CoGa3 (P42/mnm): calculated and measured properties

Lattice constant c
- calculated, r2SCAN-L: 6.435 Å
- calculated, r²SCAN: 6.4 Å
- calculated, PBE0: 6.36 Å
- calculated, GGA-PBEsol: 6.377 Å
- calculated, GGA-PBE: 6.483 Å
- calculated, vdW-DF3-opt2: 6.436 Å
- calculated, rVV10: 6.546 Å
- calculated, r2SCAN+rVV10: 6.368 Å
- calculated, HSE06: 6.375 Å
- calculated, LDA: 6.294 Å
- calculated, AM05: 6.348 Å
- calculated, revPBE+D3: 6.328 Å
- calculated, BLYP: 6.7 Å
- calculated, HSE06+D3: 6.242 Å
- expt.: 6.48 Å (CoGa3 type, tP16)

Lattice constant a
- calculated, PBE+D3: 6.199 Å
- calculated, LAK: 6.31 Å
- calculated, optB88-vdW: 6.265 Å
- calculated, LDA: 6.102 Å
- calculated, vdW-DF-cx: 6.193 Å
- calculated, B3LYP: 6.278 Å
- calculated, r2SCAN+D3: 6.153 Å
- calculated, r2SCAN+D4: 6.156 Å
- calculated, GGA-PBE: 6.266 Å
- calculated, GGA-PBEsol: 6.191 Å
- calculated, r²SCAN: 6.179 Å
- calculated, HSE06: 6.189 Å
- calculated, revPBE: 6.301 Å
- calculated, vdW-DF3-opt2: 6.229 Å
- expt.: 6.237 Å (diffraction)
- expt.: 6.26 Å (diffraction)
- expt.: 6.23 Å
- expt.: 6.242 Å (powder X-ray diffraction with Si internal standard)

Band gap
- calculated, SOGGA: 0.00 eV
- calculated, r2SCAN+rVV10: 0.00 eV
- calculated, MS2: 0.00 eV
- calculated, GGA-PBE: 0.00 eV
- calculated, TPSS: 0.00 eV
- calculated, LDA: 0.00 eV
- calculated, SCAN: 0.00 eV
- calculated, HSE06: 0.00 eV
- calculated, PW91: 0.00 eV
- calculated, revPBE: 0.00 eV
- calculated, revTPSS: 0.00 eV
- calculated, GGA-PBEsol: 0.00 eV
- calculated, r²SCAN: 0.00 eV
- calculated, WC: 0.00 eV
- expt.: 0 eV (tetragonal, a metal, no gap)

Formation energy
- calculated, r²SCAN: -0.187 eV/atom
- calculated, GGA-PBE: -0.262 eV/atom
- calculated, LDA: -0.322 eV/atom
- calculated, optB86b-vdW: -0.254 eV/atom
- calculated, revPBE+D3: -0.282 eV/atom
- calculated, PBE+D3: -0.279 eV/atom
- calculated, GGA-PBEsol: -0.311 eV/atom
- calculated, rev-vdW-DF2: -0.247 eV/atom
- calculated, HSE06: -0.169 eV/atom
- calculated, PBE0: -0.144 eV/atom
- calculated, r2SCANh: -0.138 eV/atom
- calculated, OFR2: -0.242 eV/atom
- calculated, BEEF-vdW: -0.204 eV/atom
- calculated, r2SCAN-L: -0.196 eV/atom
- expt.: -117.6 kJ/mol, or -0.3047 eV/atom (formation enthalpy, powder, 298 K, direct synthesis calorimetry)
- expt.: -118 kJ/mol, or -0.305 eV per atom (formation enthalpy, give or take 0.023, by high-temperature direct synthesis calorimetry)

Volume
- calculated, GGA-PBE: 15.91 Å³/atom
- calculated, revTPSS: 15.03 Å³/atom
- calculated, MS2: 15.14 Å³/atom
- calculated, PBE0: 15.2 Å³/atom
- calculated, MACE-MPA-0 (machine-learned potential): 15.65 Å³/atom
- calculated, LDA: 14.65 Å³/atom
- calculated, PET-OMat (a learned potential that was trained on PBE), at its own relaxed structure and not DFT's: 15.97 Å³/atom
- calculated, revPBE+D3: 15.12 Å³/atom
- calculated, HSE06: 15.26 Å³/atom
- calculated, GGA-PBEsol: 15.16 Å³/atom
- calculated, r²SCAN: 15.28 Å³/atom
- calculated, SOGGA: 14.95 Å³/atom
- calculated, r2SCAN-L: 15.48 Å³/atom
- calculated, PBE+D3: 15.32 Å³/atom
- expt.: 15.64 Å³/atom (diffraction)
- expt.: 15.60 Å³/atom (diffraction)
- expt.: 15.33 Å³/atom (diffraction)